{"formula": "Si7Ge3Sn4", "sg": "R3m", "xc": "PBEsol", "density of states within about 0.4 eV of the Fermi level [states/eV per atom]": 0.133}
{"formula": "intermetallic NiCuIn", "sg": "No. 156", "case": "at 15 GPa", "xc": "PBEsol", "density of states within about 0.4 eV of the Fermi level [states/eV per atom]": 0.462}
{"formula": "Ta3VO8 (tantalum vanadium oxide)", "sg": "No. 71", "case": "at 20 GPa", "xc": "AM05", "density of states within about 0.4 eV of the Fermi level [states/eV per atom]": 0.393, "spin polarisation near the Fermi level [%]": 20.70, "largest spin moment on one atom [μB]": 1.724}
{"formula": "intermetallic Ti2Ni", "sg": "No. 227", "xc": "PBE", "remark": "doubtful: the average over energy may be far from the value at the Fermi level itself, and can even change the other way", "density of states within about 0.4 eV of the Fermi level [states/eV per atom]": 1.462}
{"formula": "Fe4AsP", "sg": "No. 99", "case": "-2.4% biaxial strain parallel to (001)", "xc": "PBEsol", "density of states within about 0.4 eV of the Fermi level [states/eV per atom]": 0.999, "largest spin moment on one atom [μB]": 1.690, "mean in-plane stress, positive in tension [GPa]": -6.682}
{"formula": "Ta2Nb5VN8 (tantalum niobium vanadium nitride)", "sg": "No. 156", "case": "at 3 GPa", "xc": "PBE", "density of states within about 0.4 eV of the Fermi level [states/eV per atom]": 0.401}
{"formula": "Li3Co2SbO6", "sg": "C2/m", "xc": "PBE", "density of states within about 0.4 eV of the Fermi level [states/eV per atom]": 0.403, "spin polarisation near the Fermi level [%]": -98.31}
{"formula": "CdSn5Se6 (cadmium tin selenide)", "sg": "No. 35", "xc": "LDA", "density of states within about 0.4 eV of the Fermi level [states/eV per atom]": 0.185}
{"formula": "NbWV2O8", "sg": "Cmm2", "case": "+2.4% biaxial strain in the (100) plane", "xc": "PBE", "density of states within about 0.4 eV of the Fermi level [states/eV per atom]": 0.387, "spin polarisation near the Fermi level [%]": 24.89, "largest spin moment on one atom [μB]": 1.645}
{"formula": "K4P3 (potassium phosphide)", "sg": "No. 63", "case": "fixed K4As3 cell", "xc": "PBE", "density of states within about 0.4 eV of the Fermi level [states/eV per atom]": 0.268}
{"formula": "CaCo2Si4O12", "sg": "C2", "xc": "optB88-vdW", "density of states within about 0.4 eV of the Fermi level [states/eV per atom]": 0.482, "spin polarisation near the Fermi level [%]": -52.81, "largest spin moment on one atom [μB]": 2.950}
{"formula": "CuAl2-type CrSb2", "case": "NM calculation", "xc": "PBE", "density of states within about 0.4 eV of the Fermi level [states/eV per atom]": 1.156, "energy relative to the ferromagnetic start [meV per Cr atom]": 238.7}
{"formula": "Ta6NbC7 (tantalum niobium carbide)", "sg": "No. 166", "case": "at 3 GPa", "xc": "revTPSS", "density of states within about 0.4 eV of the Fermi level [states/eV per atom]": 0.312}
{"formula": "LaIBr", "sg": "No. 164", "case": "25% unlike-species pairs, P-3m1 ordering", "xc": "vdW-DF-cx", "remark": "doubtful", "density of states within about 0.4 eV of the Fermi level [states/eV per atom]": 0.858}
{"formula": "V2TaNbO8 (vanadium tantalum niobium oxide)", "sg": "No. 6", "case": "spins antiparallel between neighbouring (010) planes", "xc": "r2SCAN+rVV10", "density of states within about 0.4 eV of the Fermi level [states/eV per atom]": 0.397, "largest spin moment on one atom [μB]": 1.385}
{"formula": "Zn3O4", "sg": "Fd-3m", "xc": "PBE", "density of states within about 0.4 eV of the Fermi level [states/eV per atom]": 0.817}
{"formula": "Ti2PtNiSi2 (titanium platinum nickel silicide)", "sg": "No. 11", "xc": "PBE", "density of states within about 0.4 eV of the Fermi level [states/eV per atom]": 0.509}
{"formula": "PbSi7C4Ge4", "sg": "No. 156", "xc": "PBEsol", "density of states within about 0.4 eV of the Fermi level [states/eV per atom]": 0.272}
{"formula": "Nb5Si3", "sg": "I4/mcm", "case": "+2% biaxial strain in the (001) plane", "xc": "PBEsol", "density of states within about 0.4 eV of the Fermi level [states/eV per atom]": 0.446, "energy relative to the unstrained cell [meV/atom]": 15.53, "mean in-plane stress, positive in tension [GPa]": 7.771}
{"formula": "luberoite (Pt5Se4)", "xc": "AM05", "density of states within about 0.4 eV of the Fermi level [states/eV per atom]": 0.340}
{"formula": "C14 Laves phase ZrRe2", "xc": "r²SCAN", "density of states within about 0.4 eV of the Fermi level [states/eV per atom]": 0.854}
{"formula": "CrN (chromium nitride)", "sg": "No. 139", "xc": "LDA", "density of states within about 0.4 eV of the Fermi level [states/eV per atom]": 0.820, "largest spin moment on one atom [μB]": 2.269, "measured": "CrN (orthorhombic antiferromagnetic, Pnma): ordered moment = 2.36 μB (for Cr, neutron diffraction)"}
{"formula": "TaNb2W3C5 (tantalum niobium tungsten carbide)", "sg": "No. 8", "xc": "MS2", "density of states within about 0.4 eV of the Fermi level [states/eV per atom]": 0.383}
{"formula": "YMo6S8", "sg": "R-3", "xc": "PW91", "remark": "doubtful", "density of states within about 0.4 eV of the Fermi level [states/eV per atom]": 0.278}
{"formula": "Ta2Nb2CuAgAl10", "sg": "I4/mmm", "case": "+2% biaxial strain in the (001) plane", "xc": "PW91", "remark": "doubtful: the average over energy may be far from the value at the Fermi level itself, and can even change the other way", "density of states within about 0.4 eV of the Fermi level [states/eV per atom]": 0.605}
{"formula": "KOs2S6 (potassium osmium sulfide)", "sg": "No. 227", "xc": "PW91", "density of states within about 0.4 eV of the Fermi level [states/eV per atom]": 0.926}
{"formula": "VCoNiSi3 (vanadium cobalt nickel silicide)", "sg": "No. 160", "case": "+2.4% uniaxial strain parallel to [0001]", "xc": "BLYP", "density of states within about 0.4 eV of the Fermi level [states/eV per atom]": 0.560}
{"formula": "NbSiC2", "sg": "No. 156", "xc": "MS2", "density of states within about 0.4 eV of the Fermi level [states/eV per atom]": 0.206}
{"formula": "HfZr2TaSe8", "sg": "R3m", "case": "at 4 GPa", "xc": "PBEsol", "density of states within about 0.4 eV of the Fermi level [states/eV per atom]": 0.415}
{"formula": "Co", "sg": "Fm-3m", "case": "spins alternating (001) planes", "xc": "PBEsol", "density of states within about 0.4 eV of the Fermi level [states/eV per atom]": 2.166, "largest spin moment on one atom [μB]": 0.000, "energy relative to the ferromagnetic start [meV per Co atom]": 129.9, "measured": "Co (cubic close-packed (fcc), nanocrystalline, Fm-3m): ordered moment = 1.8 μB (film, 21.6 nm, for Co, 300 K, SQUID magnetometry)"}
{"formula": "intermetallic CaCdZn10", "sg": "No. 191", "xc": "PBE", "density of states within about 0.4 eV of the Fermi level [states/eV per atom]": 0.368}
{"formula": "Mo2VN3", "sg": "Cmc21", "xc": "r²SCAN", "density of states within about 0.4 eV of the Fermi level [states/eV per atom]": 0.462}